When cubic MgO (Fm-3m, no. 225) (spin-paired calculation) is calculated with DFT-r2SCAN, the average volume per atom is 9.3 A^3/atom. Measurements on MgO (Fm-3m) find a volume of 9.44 Å³/atom (diffraction).

We ran r2SCANh on trigonal Mg2In2Te5 (P-3m1, no. 164) and found that its average volume per atom is 33.1 A^3/atom.

When monoclinic HgCdO2 (C2/m, no. 12) is calculated with HSE06+D3, the average volume per atom is 15.1 A^3/atom. In the lab, it shows a volume of 15.04 Å³/atom (diffraction).

We ran DFT-r2SCAN on antiperovskite Fe3RhN (Pm-3m, no. 221) and found that its average volume per atom is 11.3 A^3/atom.

When monoclinic HfTaSe4 (C2/m, no. 12) is calculated with r2SCAN+rVV10, the average volume per atom is 23.5 A^3/atom.

We ran r2SCAN+rVV10 on CuBe2AlTe4 (I-42m) and found that its average volume per atom is 24.7 A^3/atom.

We ran DFT-r2SCAN on triclinic PbZr15O32 (P1, no. 1) and found that its average volume per atom is 11.9 A^3/atom.

We ran DFT-r2SCAN on cubic Hf6Ni8Be15 (Fm-3m, no. 225) and found that its average volume per atom is 11.2 A^3/atom.

When B3 BeTe is calculated with r2SCAN+rVV10, the average volume per atom is 22.4 A^3/atom.

When tetragonal Nb9O21(AsO4) (I-4, no. 82) is calculated with r2SCAN+rVV10, the average volume per atom is 13.4 A^3/atom.

We ran r2SCAN+rVV10 on trigonal Hg2SeS (P3_121, no. 152) and found that its average volume per atom is 25.0 A^3/atom.

When tetragonal Ba8CaZn7As8F8 (I-4m2, no. 119) is calculated with DFT-PBEsol, the average volume per atom is 21.3 A^3/atom.